According to PET-OMat-S+D3(BJ) (machine-learned potential), Ga₅AlSb₆ (Cm) has a formation energy per atom of -0.08 eV per atom.
According to DFT-LDA, ordered Hf₀.₅Zr₀.₅O₂ (Pc) has an a of 5.014 angstrom, a b lattice parameter of 4.998 angstrom, a unit cell dimension c of 5.196 angstrom, a density of 8.510 g/cm^3, a mean nearest-neighbour (NN) spacing of 2.052 angstrom and an angle between the a and c axes of the conventional cell of 90.16 degrees.
At the DFT (PBEsol) level, tetragonal hafnium oxide ((110) biaxial strain, ε = +1%) shows a lowest zone-center optical phonon frequency (negative if imaginary) of 66.57 cm⁻¹.
According to rVV10, InHgB₂C₂ (P3̄m1) (at the lattice parameters of LiHgB₂C₂) has a mean nearest-neighbour (NN) spacing of 1.995 angstrom and a mean distance between the indium site and the 12 closest atoms of 2.806 angstrom.
According to DFT (PBEsol), a freestanding sheet of SnPbSe₂ (remark: doubtful) has a conduction band minimum below the vacuum level of 3.17 eV.
In experiments on MgGeO3 (Pbca), the optical gap is 5.68 eV (polycrystal, 295 K, diffuse reflectance). According to PBE+D3(BJ), post-perovskite magnesium metagermanate (Cmcm) has a calculated bandgap energy of 2.81 eV.
Experiment gives CoPt (P4/mmm) at ambient pressure a band gap of 0 eV (metallic, no gap). According to DFT (PBEsol), Bh CoPt (at a pressure of 6 GPa) has a calculated bandgap energy of 0.00 eV.
According to PET-OMat-S (machine-learned potential), Zn₂AsI (P3m1) has a single-crystal elastic constant C11 of 70.60 GPa, a single-crystal elastic constant C12 of 38.45 GPa, a single-crystal elastic constant C13 of 23.78 GPa, a single-crystal elastic constant C33 of 90.08 GPa and a single-crystal elastic constant C44 of 2.23 GPa.
At the MACE-MPA-0 (machine-learned potential) level, RuCu2Co3 (P3m1) (remark: without LO-TO splitting) shows a highest phonon wavenumber at q = 0 (without LO–TO splitting) of 243 cm⁻¹.
At the DFT (PBE) level, Ni₄TiGeO₈ (F4̄3m) (ε_biax = +2.25% in the (111) plane, all other strains zero) shows a largest on-site spin moment of 1.591 μB.
In experiments on BaZrO3 (Pm-3m), the volume is 14.73 Å³/atom (diffraction). At the RPBE level, cubic BaZrO3 (Pm-3m) shows a V/N of 15.4 Å3/atom.
According to DFT-LDA, TlLaMoO₅ (P4/nmm) (at a pressure of 3 GPa) has a calculated bandgap energy of 2.83 eV.
According to DFT-LDA, Al₃B₅N₈ (Pm) has a formation energy per atom of -1.15 eV per atom.
According to PET-OMAD-S (machine-learned potential), ordered AlAs₀.₅Sb₀.₅ (P4/mmm) (at a pressure of 2 GPa) (remark: without LO-TO splitting) has a highest phonon wavenumber at q = 0 (without LO–TO splitting) of 283 cm⁻¹.
At the PBE0 level, ordered Ge₀.₅Si₀.₅O₂ (Cmmm) (+3% axial strain along [100] at fixed cross-section) shows a calculated E_g^dir of 5.365 eV.
According to DFT (r2SCAN), a freestanding sheet of MgFeClBr₃ has a valence band maximum below the vacuum level of 5.60 eV.
According to DFT (PBE), CrMoNi₆ (Pmm2) has a net spin moment of 0.22 μB per atom.
According to DFT (PBE), LiAgTa₂O₆ (R3) has a V/N of 11.9 Å3/atom.
According to DFT (r2SCAN), Co₃NiSi₈ (C2/m) has a calculated bandgap energy of 0.00 eV.
As measured, unstrained YN (Fm-3m) has a volume of 14.65 Å³/atom (diffraction). According to MACE-MPA-0 (machine-learned potential), rock-salt YN (Fm-3m) (-3% uniaxial strain along [110]) has a V/N of 14.6 Å3/atom.
When unstrained ReSTe (F-43m) is measured, the volume is 21.11 Å³/atom (296 K, diffraction). According to r²SCAN+D3(BJ), ReSTe (R3m) ((0001) biaxial strain, ε = +2%) has a V/N of 21.0 Å3/atom.
At the TPSS level, GeSi₂N₄ (R3m) shows a CBM effective mass of 0.36 mₑ.
According to DFT (PBEsol), ordered In₀.₂Ga₀.₄Al₀.₄Sb (Imm2) has a longest Sb bond length in the first coordination shell of 2.790 angstrom.
As measured, unstrained KNiF3 (Pm-3m) has a highest zone-centre phonon of 447.5 cm⁻¹ (infrared reflectivity fit). According to CHGNet 0.3.0+D3(BJ) (machine-learned potential), perovskite potassium nickel trifluoride ((001) biaxial strain, ε = +0.8%) (remark: without LO-TO splitting) has a highest phonon wavenumber at q = 0 (without LO–TO splitting) of 298 cm⁻¹.